LDA gives C4Cl6 (C2/m) (at 3 GPa) a calculated band gap of 3.56 eV.
HSE predicts that KGaBr6 (P1) (-2% [001] uniaxial strain) has a calculated band gap of 3.37 eV.
PBEsol+DMFT predicts that CaMn2Sb2 (P-3m1) (remark: not the ground state) has a calculated band gap of 0.00 eV.
HSE12s predicts that ordered ZnSn0.5Ge0.5S3 (R3) has a calculated band gap of 2.06 eV.
DD-r²SCANH predicts that CaTl2Se2O8 (R-3m) has a calculated band gap of 6.78 eV.
MGGAC gives ScSb2O4Cl (P4/mmm) (at the lattice parameters of LuSb2O4Cl) a calculated band gap of 1.40 eV.
HSE gives Ga5N2AsSb2 (I-4m2) a calculated band gap of 0.00 eV.
HSE06+D3 gives S (C2/c) a calculated band gap of 3.23 eV. In experiments on S (orthorhombic, Fddd), the band gap is 2.6 eV.
HSE predicts that AgAlTe2 (I-42d) (ε_biax = +1.5% in the (100) plane) has a calculated band gap of 2.03 eV. Measurements on unstrained AgAlTe2 (chalcopyrite, I-42d) find a band gap of 2.27 eV (direct).
HSE12 gives Cd4Hg2SeTe5 (Cm) (at 3 GPa) a calculated band gap of 1.28 eV.
r²SCAN gives wurtzite MgSe (P63mc) a calculated band gap of 3.36 eV. As measured, MgSe (zinc blende, F-43m) has a band gap of 4.05 eV (300 K).
HSE gives SrZn5P4 (P-3m1) (remark: doubtful) a calculated band gap of 0.39 eV.
HSE gives CuBSSe (Cc) (4 GPa) a calculated band gap of 2.29 eV.
HSE gives CoPd2Sb8 (P-1) a calculated band gap of 0.00 eV.
PBE0 gives Al2SSe2 (I4_1md) (-1.2% [110] uniaxial strain) a calculated band gap of 4.27 eV.
HSE gives AlGaO3 (C2/c) (ε_biax = +0.8% in the (001) plane) a calculated band gap of 4.82 eV. When AlGaO3 (alloy, R-3c) is measured, the band gap is 6.45 eV (film, XPS energy-loss onset).